Compound & Symmetry & System & Theory & Remark & Result & measured \\
\hline
L12 Pt₃Cr & Pm3̄m & - & optB88-vdW & - & volume 15.1 Å³ per atom & volume = 14.52 Å³/atom (diffraction) \\
zincblende indium arsenide & F4̄3m & - & revPBE & - & TO phonon at Γ 194 cm⁻¹ & zone-centre TO phonon = 220 cm⁻¹ (298 K, X-ray thermal diffuse scattering) \\
gamma′-Ni3Al & Pm-3m & - & BLYP & - & bulk modulus 160 GPa & bulk modulus = 171 GPa \\
KAg2PS4 & I-42m & on the r2SCAN structure & G₀W₀@HSE06 & - & theoretical least direct gap 3.49 eV & - \\
manganese phosphorus trisulfide & C2/m & - & HSEsol & - & theoretical band gap 2.96 eV & band gap = 3.0 eV (monoclinic) \\
goslarite (ZnSO₄·7H₂O) & - & - & DFT-r2SCAN & - & cohesive energy 3.71 eV per atom & - \\
lanthanum hexaboride & Pm3̄m & - & vdW-DF-cx & - & volume 10.2 Å³ per atom & volume = 10.26 Å³/atom (diffraction) \\
antifluorite magnesium germanide & Fm3̄m & - & B3LYP & - & theoretical band gap 1.23 eV & band gap = 0.55 eV (cubic) \\
CdNa₂Ge₂Se₆ & Cc & - & DFT-HSE06 & - & theoretical least direct gap 2.48 eV & - \\
rutile zinc fluoride & P4₂/mnm & - & r2SCAN-L & - & formation energy -2.44 eV per atom & formation enthalpy = -764.4 kJ/mol (298 K, fluorine bomb calorimetry) \\
pentatitanium trisilicide & P6₃/mcm & - & DFT-r2SCAN & - & elastic constant C33 284 GPa; elastic constant C44 102 GPa; elastic constant C66 92.4 GPa & C33 = 268 GPa (hexagonal Ti5Si3, 298 K), C44 = 93 GPa (hexagonal Ti5Si3, 298 K), C66 = 89.3 GPa (single crystal, rectangular parallelepiped resonance) \\
ZnTm₂S₄ & Pnma & - & optB88-vdW & - & formation energy -1.84 eV per atom & - \\
rubidium calcium fluoride & Pm3̄m & - & optB88-vdW & - & lattice constant a 4.456 Å & a = 4.452 Å (cubic perovskite, X-ray powder diffraction) \\
orthorhombic SiP & Cmc21 & - & vdW-DF3-opt2 & - & lattice constant a 3.524 Å; lattice constant b 20.567 Å; lattice constant c 13.473 Å & a = 3.526, b = 20.563, c = 13.666 Å (293 K, diffraction, on the paper's own axes) \\
spinel silver molybdate & - & - & RPBE & - & theoretical band gap 2.07 eV & optical gap = 3.38 eV (the highest of five samples, the lowest being 3.30 eV, at an unstated temperature, by diffuse reflectance, on a powder) \\
BiMg2VO6 & Pnma & - & RPBE & of the electrons alone, at long wavelengths & refractive index 1.95; birefringence 0.186 & - \\
B2 TiNi & Pm-3m & - & r2SCANh & - & elastic constant C33 236 GPa; elastic constant C44 107 GPa; elastic constant C66 107 GPa & C44 = 40 GPa (B2) \\
Bi₃TeO₉B & P6₃ & - & DFT (LDA) & - & volume 13.4 Å³ per atom & volume = 13.97 Å³/atom (293 K, diffraction) \\
hydrogen trititanate & C2/m & r2SCAN+rVV10 optimized structure & DFT-HSE06 & - & theoretical least direct gap 4.83 eV & Ti3O5(OH)2 (layered trititanate, C2/m): band gap = 3.65 eV (nanostructure, UV-vis diffuse reflectance) \\
Au₃Hf & Pmmn & - & B3LYP & - & lattice constant a 4.938 Å; lattice constant b 6.202 Å; lattice constant c 4.957 Å & - \\
MgZn2-type Al₂Hf & - & - & vdW-DF2 & - & formation energy -0.42 eV per atom & - \\
6H-perovskite MgBa₃Sb₂O₉ & - & - & HSEsol & - & volume 13.9 Å³ per atom & volume = 14.21 Å³/atom (diffraction) \\
CoLaGe₃ & I4mm & - & vdW-DF3-opt2 & - & volume 18.5 Å³ per atom & volume = 18.67 Å³/atom (diffraction) \\
chalcopyrite cadmium germanium phosphide & I4̄2d & - & DFT-r2SCAN & - & static dielectric constant 13.1 & static permittivity = 12.02 (chalcopyrite) \\